Simulation summary

* scheelite strontium tungstate: HSE06 calculated energy band gap 6.09 eV
* Ni7Sn (P-6m2, #187), -2.4% biaxial strain in the (0001) plane: SCAN+rVV10 calculated energy band gap 0.00 eV
* rhombohedral phosphorus, +1% uniaxial strain along [1-100], other dimensions held: rev-vdW-DF2 calculated energy band gap 0.00 eV; vs experiment: unstrained P (orthorhombic black phosphorus (A17), Cmce): band gap 0.35 eV
* RbCdCl2Br (P4/mmm, #123), +2% uniaxial strain along [001], other dimensions held: r2SCAN0 calculated energy band gap 3.86 eV
* MgAs4Se8 (C2/m): HSE06+D3(BJ) calculated energy band gap 0.00 eV
* Co2Cu5Al (R-3m, #166): r2SCAN calculated energy band gap 0.00 eV
* Sc2Mn2CSi2 (C2/m, #12), no spin: OFR2 calculated energy band gap 0.00 eV
* Ba2VO4 (I4/mmm, #139): PBEsol+SOC calculated energy band gap 0.00 eV
* LaInMgTeSe2 (Pm, #6): HSE06 calculated energy band gap 1.98 eV
* BaSrSTe (R3m, #160): HSE06 calculated energy band gap 2.36 eV
* Ba2MnGa2O6 (R-3m, #166): HSE06 calculated energy band gap 0.59 eV
* YHfNO2 (I212121, #24): DSH calculated energy band gap 4.13 eV
* CdGeTe2 (P4/mmm, #123): HSE06 calculated energy band gap 0.00 eV
* Li3CuCl4 (R3m, #160): WC calculated energy band gap 1.77 eV
* CsRbOsO4 (I-4, #82), I-4 order with 78% unlike pairs: HSE06 calculated energy band gap 2.40 eV
* Ga2CS (I-42d, #122), on the lattice of Al2CS: HSEsol calculated energy band gap 2.34 eV
* Tl2AgSb (Amm2, #38), at 0.5 GPa: HSE06 calculated energy band gap 0.00 eV
* Cu2AlBSe4 (Ama2, #40): PBEsol0 calculated energy band gap 1.65 eV
* BaAl2GeO6 (R-3): DD-r2SCANH calculated energy band gap 7.19 eV
* Y2ScTiO6 (R-3): LDA+U calculated energy band gap 1.07 eV
* TlCu3Se2 (C2/m, #12), +3% biaxial strain in the (001) plane, other dimensions held: PBEsol (remark: doubtful: the gap is so narrow that the bands may be crossed or inverted) calculated energy band gap 0.13 eV
* Ti4WMn5 (P4/mmm, #123): rev-vdW-DF2 calculated energy band gap 0.00 eV
* SnTiPtSe6 (P312): HSE06+D3(BJ) calculated energy band gap 0.81 eV
* LiNbO3-type ZnSnO3 (R3c), +1.5% biaxial strain in the (11-20) plane, other dimensions held: HSE06 calculated energy band gap 2.88 eV; vs experiment: unstrained ZnSnO3 (R3c): band gap 3.4 eV
* PdGa (Pm-3m, #221): HSE06 calculated energy band gap 0.00 eV
* LuCuNiGe2 (I-4m2, #119): PBEsol+SOC calculated energy band gap 0.00 eV
* CaCuAsF (P4/nmm), -0.5% uniaxial strain along [100]: HSE06 calculated energy band gap 0.00 eV
* CuS (P21/c), on the lattice of AuS: BEEF-vdW calculated energy band gap 0.00 eV
* Ti4Ru3Cu (Pmmm): BEEF-vdW calculated energy band gap 0.00 eV
* Hf3Ti2Se9Te (P3m1, #156), -3% uniaxial strain along [11-20]: HSE06+D3(BJ) calculated energy band gap 0.00 eV
* MgCuSTe (P4/mmm), at 1.5 GPa: HSE06 calculated energy band gap 0.00 eV
* Zn3STe2 (C222, #21), P2 order: HSE06 calculated energy band gap 1.20 eV